First-principles data

We ran MACE-MPA-0 (machine-learned potential) on DyPtSi3 (I4mm) and found that its Hill-averaged shear modulus G_H is 47.49 GPa, its E_Hill is 127.3 GPa, its single-crystal elastic constant C11 is 173.8 GPa, its single-crystal elastic constant C12 is 85.85 GPa, its single-crystal elastic constant C13 is 116.6 GPa and its single-crystal elastic constant C33 is 248.3 GPa.

When ordered In0.25Al0.5Ga0.25As0.5Sb0.5 (Pm) (under biaxial strain of +1.5% in the (010) plane, other dimensions fixed) is calculated with MS0, the total energy per atom referenced to zero strain is 5.341 meV/atom and the average in-plane normal stress (+ tensile, − compressive) is 1.972 GPa.

When VZr2S2Se4 (P3m1) is calculated with r2SCAN+D3(BJ), the DOS near E_F (about ±0.2 eV) is 0.249 states/eV per atom, the spin polarisation near the Fermi level is 71.65 % and the highest spin moment of any atom is 1.434 Bohr magnetons.

When MgGeSe2 (P-3m1) is calculated with HSE06 hybrid DFT, the calculated band-gap energy is 1.4 eV.

When BiSn2Ga2Zn2Sb5 (C2) is calculated with PET-OMat-S (machine-learned potential), the softest optical mode frequency at q = 0 (negative if unstable) is 30.42 1/cm.

When unstrained YNi2Si2 (I4/mmm) is measured, the volume is 14.97 Å³/atom (diffraction). We ran r2SCAN meta-GGA on YNi2Si2 (I4/mmm) (+2% biaxial strain in the (110) plane) and found that its average volume per atom is 15 Å³/atom.

In the lab, CdSe0.6Te0.4 (hexagonal, P63mc) shows a band gap of 1.55 eV (film, optical absorption). When Cd5Se3Te2 (R3m) is calculated with r2SCAN+SOC, the calculated band-gap energy is 0.3 eV.

When CdCu2SiS2Te2 (C2) (ε_[001] = +1%, uniaxial) is calculated with r2SCAN meta-GGA, the total energy per atom referenced to zero strain is 0.352 meV/atom and the σ (uniaxial, tension positive) is 0.491 GPa.

When ordered PbS0.2Se0.2Te0.6 (R3m) is calculated with rev-vdW-DF2 (remark: doubtful: it includes the strain energy of another functional's geometry), the formation energy from the elements is -0.2 eV atom⁻¹.

When MoCrSi4C6 (P3m1) is calculated with HSE12s, the average volume per atom is 11 Å³/atom.

When ordered Ag2Si0.5Ge0.5SeS2 (Cm) is calculated with DFT (PBEsol), the calculated band-gap energy is 0.0 eV.

When Sr3Sc2O6 (I4/mmm) is calculated with DFT (PBEsol), the calculated band-gap energy is 2.6 eV.

Experiment gives unstrained Si (Ia-3) a volume of 18.26 Å³/atom (diffraction). We ran DFT-LDA on Si (Ia-3) (+1% biaxial strain in the (111) plane) and found that its average volume per atom is 18 Å³/atom.

When cesium cadmium arsenide (CsCdAs) (P4/nmm) is calculated with HSE06 hybrid DFT, the average volume per atom is 32 Å³/atom.

When BeZn5Se6 (P3m1) is calculated with r2SCAN meta-GGA, the formation energy from the elements is -0.8 eV atom⁻¹.

We ran PBEsol+DMFT on TiPtSi (F-43m) and found that its maximum PM-phase persistent d-shell moment is 0.000 Bohr magnetons and its highest instantaneous on-site magnetic moment of the d electrons is 1.573 Bohr magnetons.